Calculated properties

Crystal  Space group  Case  Method  Result  experiment
ordered Ga0.25Al0.75Sb  I-42m  -  GGA-PBEsol  density 4.539 g cm⁻³; mean nearest-neighbour distance 2.659 angstrom; a-axis length 6.156 angstrom; unit-cell edge length c 12.31 angstrom; average Sb-site bond length (4 nearest neighbors) 2.666 angstrom  -
Tl3TaSe4  I-43m  -  r²SCAN  density 7.268 g cm⁻³; mean nearest-neighbour distance 2.723 angstrom; a-axis length 7.975 angstrom; average Se-site bond length (first coordination sphere) 2.403 angstrom  -
wurtzite InSb  P6_3mc  Cmc2₁ starting structure  GGA-PBEsol  density 5.668 g cm⁻³; mean nearest-neighbour distance 2.821 angstrom; a-axis length 4.599 angstrom; unit-cell edge length c 7.567 angstrom; shortest interatomic distance involving In 2.821 angstrom  InSb (P63mc): a = 4.571, c = 7.522 Å (nanostructure, X-ray diffraction); InSb (cubic, F-43m): density 5.775 g/cm³ (300 K)
In1 Pd1  P-6m2  -  GGA-PBEsol  density 10.29 g cm⁻³; mean nearest-neighbour distance 2.757 angstrom; a-axis length 3.156 angstrom; unit-cell edge length c 4.139 angstrom; average In-site bond length (12 nearest neighbors) 2.957 angstrom  -
Mo3 N4 V1  P-6m2  -  GGA-PBEsol  density 8.610 g cm⁻³; mean nearest-neighbour distance 2.121 angstrom; a-axis length 2.814 angstrom; unit-cell edge length c 11.11 angstrom; average Mo-site bond length (6 nearest neighbors) 2.158 angstrom  -
C2 Hf2 N1 Ta1  P3m1  -  GGA-PBEsol  density 13.78 g cm⁻³; mean nearest-neighbour distance 2.234 angstrom; a-axis length 3.204 angstrom; unit-cell edge length c 7.808 angstrom; average Ta-site bond length (6 nearest neighbors) 2.225 angstrom  -
B3 AlP  -  +1.6% (110) biaxial strain  GGA-PBEsol  density 2.300 g cm⁻³; mean nearest-neighbour distance 2.378 angstrom; shortest P–neighbor distance in the first coordination shell 2.378 angstrom; longest P–neighbour distance in the first coordination sphere 2.395 angstrom; ε⊥ (normal to the (110) plane) -0.985 %  unstrained AlP (zincblende, F-43m): density 2.42 g/cm³ (298 K)
fcc Al  -  -  GGA-PBEsol  density 2.768 g cm⁻³; mean nearest-neighbour distance 2.839 angstrom; a-axis length 4.016 angstrom; average Al-site bond length (12 nearest neighbors) 2.839 angstrom  density 2.7 g/cm³ (cast), a = 4.04 Å
Co6 Mo1 Ti1  P-6m2  -  GGA-PBEsol  density 9.370 g cm⁻³; mean nearest-neighbour distance 2.438 angstrom; a-axis length 5.020 angstrom; unit-cell edge length c 4.039 angstrom; average Mo-site bond length (12 nearest neighbors) 2.512 angstrom  -
C2 Nb1 Ti1  R-3m  -  r²SCAN  density 6.380 g cm⁻³; mean nearest-neighbour distance 2.198 angstrom; a-axis length 3.121 angstrom; unit-cell edge length c 15.25 angstrom; average Nb-site bond length (6 nearest neighbors) 2.221 angstrom  -
B1 TiC  -  +1.2% (001) biaxial strain  GGA-PBEsol  density 4.934 g cm⁻³; mean nearest-neighbour distance 2.135 angstrom; shortest C–neighbor distance in the first coordination shell 2.135 angstrom; longest C–neighbour distance in the first coordination sphere 2.172 angstrom; ε⊥ (normal to the (001) plane) -0.531 %  unstrained TiC (Fm-3m): density 4.9 g/cm³ (whisker)
Ag1 Cu3 O2  R-3m  -  GGA-PBEsol  density 6.643 g cm⁻³; mean nearest-neighbour distance 1.887 angstrom; average distance between Cu and its 2 nearest neighbours 1.826 angstrom; average distance between Ag and its 2 nearest neighbours 2.192 angstrom  -
Ag1 Sr3  Pm-3m  -  GGA-PBEsol  density 4.044 g cm⁻³; mean nearest-neighbour distance 3.776 angstrom; a-axis length 5.340 angstrom; average distance between Sr and its 12 nearest neighbours 3.776 angstrom; average distance between Ag and its 12 nearest neighbours 3.776 angstrom  -
PtGa  P213  -  GGA-PBEsol  density 14.92 g cm⁻³; mean nearest-neighbour distance 2.591 angstrom; a-axis length 4.904 angstrom; average Ga-site bond length (7 nearest neighbors) 2.626 angstrom  a = 4.911 Å (chiral cubic, FeSi-type, single crystal, 300 K, single-crystal X-ray diffraction)
InAl2P3  P3m1  -  GGA-PBEsol  density 3.290 g cm⁻³; mean nearest-neighbour distance 2.390 angstrom; a-axis length 3.962 angstrom; unit-cell edge length c 9.716 angstrom; average P-site bond length (4 nearest neighbors) 2.429 angstrom  -
reidite (ZrSiO4)  I41/a  -  GGA-PBEsol  density 5.181 g cm⁻³; mean nearest-neighbour distance 1.740 angstrom; a-axis length 4.739 angstrom; unit-cell edge length c 10.46 angstrom; average Si-site bond length (4 nearest neighbors) 1.660 angstrom  density 5.19 g/cm³ (scheelite type), a = 4.738, c = 10.506 Å
ZnCdTe2  P-4m2  -  GGA-PBEsol  density 5.793 g cm⁻³; mean nearest-neighbour distance 2.686 angstrom; average distance between Cd and its 4 nearest neighbours 2.797 angstrom; average distance between Zn and its 4 nearest neighbours 2.650 angstrom  -
C2 Ti1 W1  P-4m2  -  r²SCAN  density 8.227 g cm⁻³; mean nearest-neighbour distance 2.017 angstrom; a-axis length 3.306 angstrom; unit-cell edge length c 4.721 angstrom; average Ti-site bond length (4 nearest neighbors) 2.062 angstrom  -
Ga3 Pt1  Pm-3n  -  GGA-PBEsol  density 10.81 g cm⁻³; mean nearest-neighbour distance 2.568 angstrom; a-axis length 4.989 angstrom; average Ga-site bond length (14 nearest neighbors) 2.899 angstrom  -
A15 Mo3Ge  -  -  GGA-PBEsol  density 10.16 g cm⁻³; mean nearest-neighbour distance 2.524 angstrom; a-axis length 4.902 angstrom; average Mo-site bond length (14 nearest neighbors) 2.849 angstrom  density 9.7 g/cm³ (cubic), a = 4.93 Å (cubic)
Cu1 K2 P1  Cmcm  -  GGA-PBEsol  density 2.818 g cm⁻³; mean nearest-neighbour distance 2.762 angstrom; a-axis length 9.783 angstrom; b lattice parameter 7.341 angstrom; unit-cell edge length c 5.668 angstrom; average Cu-site bond length (2 nearest neighbors) 2.223 angstrom  -
GaAlP2  R3m  -  GGA-PBEsol  density 3.245 g cm⁻³; mean nearest-neighbour distance 2.361 angstrom; a-axis length 3.858 angstrom; unit-cell edge length c 18.90 angstrom; average P-site bond length (4 nearest neighbors) 2.362 angstrom  -
c-BN  -  [110] axis strained uniaxially by +1.5%  GGA-PBEsol  density 3.471 g cm⁻³; mean nearest-neighbour distance 1.561 angstrom; shortest B–neighbor distance in the first coordination shell 1.561 angstrom; longest B–neighbour distance in the first coordination sphere 1.575 angstrom; average strain perpendicular to the loading direction -0.166 %  unstrained BN (cubic (c-BN), F-43m): density 3.49 g/cm³
zinc-blende GaP  F-43m  -2.25% (001) biaxial strain  GGA-PBEsol  density 4.275 g cm⁻³; mean nearest-neighbour distance 2.334 angstrom; shortest Ga–neighbor distance in the first coordination shell 2.334 angstrom; longest Ga–neighbour distance in the first coordination sphere 2.334 angstrom; ε⊥ (normal to the (001) plane) 1.984 %  unstrained GaP (F-43m): density 4.13 g/cm³ (theoretical density)